DFT-PBEsol run on Co2P [Fm-3m] finished: elastic modulus C44 = 99.98 GPa, ν_VRH = 0.289, vL (polycrystal) = 7.442 km s⁻¹, transverse acoustic velocity vT in polycrystalline form = 4.057 km s⁻¹, Debye temperature derived from elastic moduli = 606.0 K
DFT-PBEsol run on TiS2 [I41/amd] finished: elastic modulus C44 = 36.45 GPa, ν_VRH = 0.191, vL (polycrystal) = 6.003 km s⁻¹, transverse acoustic velocity vT in polycrystalline form = 3.709 km s⁻¹, Debye temperature derived from elastic moduli = 458.1 K; vs lab value: TiS2 (P-3m1): Debye temperature 234 K (powder, calorimetric, from T^3 term, counting one atom per formula unit, low-temperature heat capacity)
PET-OMat-S (machine-learned potential) run on AgNi [P-3m1] finished: elastic modulus C44 = 28.13 GPa, ν_VRH = 0.366, vL (polycrystal) = 4.244 km s⁻¹, transverse acoustic velocity vT in polycrystalline form = 1.948 km s⁻¹, Debye temperature derived from elastic moduli = 268.9 K
DFT-PBEsol run on zinc-blende CdTe [F-43m] finished: elastic modulus C44 = 19.71 GPa, ν_VRH = 0.349, vL (polycrystal) = 3.232 km s⁻¹, transverse acoustic velocity vT in polycrystalline form = 1.558 km s⁻¹, Debye temperature derived from elastic moduli = 160.4 K; vs lab value: C44 20 GPa (single crystal), Poisson's ratio 0.4, longitudinal speed of sound 3.08 km/s, transverse speed of sound 1.7 km/s (zincblende, 300 K), Debye temperature 163 K (zinc blende, from elastic constants)
DFT-PBEsol run on LiAg2Ge [Fm-3m] finished: elastic modulus C44 = 55.68 GPa, ν_VRH = 0.349
GFN1-xTB (tight binding) run on V3HfCN3 [P4mm] finished: elastic modulus C44 = 84.65 GPa, ν_VRH = 0.290, vL (polycrystal) = 6.313 km s⁻¹, transverse acoustic velocity vT in polycrystalline form = 3.436 km s⁻¹, Debye temperature derived from elastic moduli = 551.1 K
PET-MAD-S 1.6 (machine-learned potential) run on TiWRuC [P-6m2] finished: elastic modulus C44 = 64.60 GPa, ν_VRH = 0.321, vL (polycrystal) = 5.879 km s⁻¹, transverse acoustic velocity vT in polycrystalline form = 3.022 km s⁻¹, Debye temperature derived from elastic moduli = 432.6 K
PET-OMat-S+D3(BJ) (machine-learned potential) run on LiBGeS4 [I-4] finished: elastic modulus C44 = 33.93 GPa, ν_VRH = 0.286, vL (polycrystal) = 5.237 km s⁻¹, transverse acoustic velocity vT in polycrystalline form = 2.869 km s⁻¹, Debye temperature derived from elastic moduli = 360.0 K
PET-OMAD-S (machine-learned potential) run on SrAs2O6 [P-31m] finished: elastic modulus C44 = 43.81 GPa, ν_VRH = 0.283, vL (polycrystal) = 6.272 km s⁻¹, transverse acoustic velocity vT in polycrystalline form = 3.448 km s⁻¹, Debye temperature derived from elastic moduli = 490.2 K
DFT-PBEsol run on L21 HfCu2Al finished: elastic modulus C44 = 75.61 GPa, ν_VRH = 0.333, vL (polycrystal) = 4.797 km s⁻¹, transverse acoustic velocity vT in polycrystalline form = 2.399 km s⁻¹, Debye temperature derived from elastic moduli = 329.1 K
PET-MAD-S 1.6 (machine-learned potential) run on WAlC2 [P3m1] finished: elastic modulus C44 = 87.56 GPa, ν_VRH = 0.370, vL (polycrystal) = 5.304 km s⁻¹, transverse acoustic velocity vT in polycrystalline form = 2.411 km s⁻¹, Debye temperature derived from elastic moduli = 348.3 K
PET-MAD-S 1.6 (machine-learned potential) run on VNbCB [P3m1] finished: elastic modulus C44 = 206.3 GPa, ν_VRH = 0.220, vL (polycrystal) = 8.627 km s⁻¹, transverse acoustic velocity vT in polycrystalline form = 5.169 km s⁻¹, Debye temperature derived from elastic moduli = 777.2 K
PET-OMAD-S (machine-learned potential) run on ScInN2 [P4/mmm] finished: elastic modulus C44 = 117.7 GPa, ν_VRH = 0.236, vL (polycrystal) = 7.173 km s⁻¹, transverse acoustic velocity vT in polycrystalline form = 4.215 km s⁻¹, Debye temperature derived from elastic moduli = 608.9 K
MACE-MPA-0 (machine-learned potential) run on TiSiC2 [R3m] finished: elastic modulus C44 = 57.32 GPa, ν_VRH = 0.334
PET-OMAD-S (machine-learned potential) run on AlBP2 [R3m] finished: elastic modulus C44 = 59.64 GPa, ν_VRH = 0.247, HV (empirical estimate) = 9.564 GPa, vL (polycrystal) = 8.480 km s⁻¹, transverse acoustic velocity vT in polycrystalline form = 4.913 km s⁻¹, Debye temperature derived from elastic moduli = 647.2 K
PET-OMAD-S (machine-learned potential) run on SrRh2P2 [I4/mmm] finished: elastic modulus C44 = 20.99 GPa, ν_VRH = 0.305, vL (polycrystal) = 4.456 km s⁻¹, transverse acoustic velocity vT in polycrystalline form = 2.358 km s⁻¹, Debye temperature derived from elastic moduli = 299.9 K
PET-OMAD-S (machine-learned potential) run on YAuO2 [P63/mmc], on the lattice of YAgO2 finished: elastic modulus C44 = 42.20 GPa, ν_VRH = 0.301
DFT-PBEsol run on CaCN2 [R-3m], at 8 GPa finished: elastic modulus C44 = -10.78 GPa
DFT (LDA) run on full-Heusler ScNi2Sn finished: elastic modulus C44 = 84.55 GPa, ν_VRH = 0.330, vL (polycrystal) = 5.387 km s⁻¹, transverse acoustic velocity vT in polycrystalline form = 2.714 km s⁻¹, Debye temperature derived from elastic moduli = 374.3 K
PET-OMAD-S (machine-learned potential) run on CaAl2Si2 [P-3m1] finished: elastic modulus C44 = 35.67 GPa, ν_VRH = 0.250, vL (polycrystal) = 6.619 km s⁻¹, transverse acoustic velocity vT in polycrystalline form = 3.819 km s⁻¹, Debye temperature derived from elastic moduli = 460.4 K; vs lab value: Debye temperature 390 K (CaAl2Si2 type, calorimetric, relaxation calorimetry)
DFT-PBEsol run on B2 ScMg [Pm-3m] finished: elastic modulus C44 = 56.26 GPa, orientationally averaged unscreened plasma frequency = 4.269 eV, mean ρ0 × λ over crystal directions = 10.02 10⁻¹⁶ Ω m², ν_VRH = 0.257
DFT-PBEsol run on PbSnSSe [R3m] finished: elastic modulus C44 = 50.57 GPa, ν_VRH = 0.263, vL (polycrystal) = 3.784 km s⁻¹, transverse acoustic velocity vT in polycrystalline form = 2.145 km s⁻¹, Debye temperature derived from elastic moduli = 239.7 K
DFT-PBEsol run on thiogallate-type CdAl2S4 finished: elastic modulus C44 = 33.31 GPa, ω_max(Γ) of the simulation cell = 445.5 cm^-1, ν_VRH = 0.270, vL (polycrystal) = 4.724 km s⁻¹, transverse acoustic velocity vT in polycrystalline form = 2.653 km s⁻¹, Debye temperature derived from elastic moduli = 313.2 K
SevenNet-0+D3(BJ) (machine-learned potential) run on CdCSe3 [R-3c] finished: elastic modulus C44 = 11.46 GPa, ν_VRH = 0.410, vL (polycrystal) = 3.352 km s⁻¹, transverse acoustic velocity vT in polycrystalline form = 1.311 km s⁻¹, Debye temperature derived from elastic moduli = 155.5 K
SevenNet-l3i5 (machine-learned potential) run on TaRuCo2 [P4/mmm] finished: elastic modulus C44 = 59.61 GPa, ν_VRH = 0.403, vL (polycrystal) = 4.738 km s⁻¹, transverse acoustic velocity vT in polycrystalline form = 1.911 km s⁻¹, Debye temperature derived from elastic moduli = 272.6 K
DFT-PBEsol run on rock-salt TiN [Fm-3m] finished: elastic modulus C44 = 174.1 GPa, ν_VRH = 0.223, vL (polycrystal) = 10.20 km s⁻¹, transverse acoustic velocity vT in polycrystalline form = 6.091 km s⁻¹, Debye temperature derived from elastic moduli = 954.7 K; vs lab value: C44 163 GPa (cubic), Poisson's ratio 0.25, longitudinal speed of sound 9.4 km/s (Brillouin scattering), transverse speed of sound 5.72 km/s (Brillouin scattering), Debye temperature 636 K (B1, calorimetric, computed per mole of metal atoms only, low-temperature specific heat)
DFT-PBE run on fcc Au, at 6 GPa finished: elastic modulus C44 = 36.81 GPa, ν_VRH = 0.433, vL (polycrystal) = 3.311 km s⁻¹, transverse acoustic velocity vT in polycrystalline form = 1.138 km s⁻¹, Debye temperature derived from elastic moduli = 149.1 K; vs lab value: Au (Fm-3m) at ambient pressure: longitudinal speed of sound 3.24 km/s (293 K, hard drawn), transverse speed of sound 1.2 km/s (polycrystal, 295 K), Debye temperature 165 K (low-temperature value); Au (fcc, Fm-3m) at ambient pressure: C44 42 GPa, Poisson's ratio 0.42 (as drawn)
PET-OMAD-S (machine-learned potential) run on Sc3GaN4 [I4/mmm] finished: elastic modulus C44 = 159.6 GPa, ν_VRH = 0.206, vL (polycrystal) = 8.877 km s⁻¹, transverse acoustic velocity vT in polycrystalline form = 5.404 km s⁻¹, Debye temperature derived from elastic moduli = 804.7 K
DFT (LDA) run on zinc-blende InP finished: elastic modulus C44 = 45.60 GPa, ν_VRH = 0.294, HV (empirical estimate) = 5.121 GPa, vL (polycrystal) = 4.883 km s⁻¹, transverse acoustic velocity vT in polycrystalline form = 2.637 km s⁻¹, Debye temperature derived from elastic moduli = 300.4 K; vs lab value: C44 46 GPa (cubic ZnS structure), Poisson's ratio 0.36, microindentation hardness 4.1 GPa, longitudinal speed of sound 5.13 km/s (zincblende, 300 K), transverse speed of sound 3.1 km/s, Debye temperature 425 K (quoted as acoustic-phonon Debye temperature, approximate)
PET-OMAD-S (machine-learned potential) run on chalcopyrite MgGeAs2 finished: elastic modulus C44 = 32.48 GPa, ν_VRH = 0.305, vL (polycrystal) = 4.593 km s⁻¹, transverse acoustic velocity vT in polycrystalline form = 2.431 km s⁻¹, Debye temperature derived from elastic moduli = 278.0 K
PET-MAD-S 1.6 (machine-learned potential) run on ZnCu [P63/mmc] finished: elastic modulus C44 = 57.89 GPa, ν_VRH = 0.306, vL (polycrystal) = 4.626 km s⁻¹, transverse acoustic velocity vT in polycrystalline form = 2.446 km s⁻¹, Debye temperature derived from elastic moduli = 350.7 K; vs lab value: ZnCu (Pm-3m): Poisson's ratio 0.356 (298 K, adiabatic, Hill average of single-crystal elastic constants, ultrasonic); ZnCu (Pm-3m): Debye temperature 299 K
PET-MAD-S 1.6 (machine-learned potential) run on TiRhAl2 [P-6m2] finished: elastic modulus C44 = 74.52 GPa, ν_VRH = 0.310, vL (polycrystal) = 5.952 km s⁻¹, transverse acoustic velocity vT in polycrystalline form = 3.125 km s⁻¹, Debye temperature derived from elastic moduli = 419.2 K